First-principles data

monoclinic PtCu3Al8 (space group C2, #5) by PBE → density 5.433 g/cm³, mean distance to the nearest neighbour 2.534 Å, lattice constant a 7.761 Å, lattice constant b 6.082 Å, lattice constant c 7.956 Å, β of the conventional cell 101.7 °
rhombohedral MgZnSn2O6 (space group R3, #146), -1.5% (0001) biaxial strain by r²SCAN+D3(BJ) → hole mass (harmonic mean over directions) 2.017 m_e
orthorhombic Si2CN4 (space group Aea2, #41), +2% (001) biaxial strain by PET-OMAD-S (machine-learned potential) → energy relative to the unstrained cell 13.07 meV/atom, mean in-plane stress, positive in tension 7.739 GPa
hexagonal CuBr (space group P63mc, #186) by GFN1-xTB (tight binding) → volume 25 Å³/atom; vs experiment: volume = 23.77 Å³/atom (diffraction)
monoclinic Zn3P2O8 (space group C2/c, #15) by GLLB-SC → computed band gap 6.3 eV
β-Ge3N4 (space group P63/m), +0.8% uniaxial strain along [0001] by PBE → lattice constant a 8.109 Å, lattice constant c 3.136 Å, density 5.094 g/cm³, mean distance to the nearest neighbour 1.855 Å, shortest distance from Ge to its first shell of neighbours 1.850 Å, longest distance from Ge to its first shell of neighbours 1.863 Å; vs experiment: unstrained Ge3N4 (hexagonal): density = 5.25 g/cm³ (powder, 298 K); unstrained Ge3N4 (β, P63/m): a = 8.028, c = 3.077 Å
rhombohedral Li4MnCo3O8 (space group R-3m, #166), -3% (0001) biaxial strain by optB88-vdW (remark: doubtful) → density of states within about 0.4 eV of the Fermi level 0.265 states/eV per atom
triclinic CsRbLu2Se4 (space group P1, #1) by LDA → computed band gap 1.7 eV
monoclinic AlTaO4 (space group C2/c, #15) by r²SCAN → computed smallest direct gap 3.838 eV
MnFe2Ge (space group R-3m), -3% biaxial strain in the (0001) plane by SevenNet-0 (machine-learned potential) → energy relative to the unstrained cell 26.99 meV/atom, mean in-plane stress, positive in tension -12.92 GPa
MgO (space group P42/mnm) by rigid-ion Morse (force field) → elastic constant C11 100.2 GPa, elastic constant C12 100.7 GPa, elastic constant C13 109.4 GPa, elastic constant C33 191.0 GPa, elastic constant C44 30.74 GPa
rhombohedral RuCo2NiSi8 (space group R3m, #160) by PBE → lattice constant a 3.808 Å, lattice constant c 38.67 Å, density 5.152 g/cm³, mean distance to the nearest neighbour 2.317 Å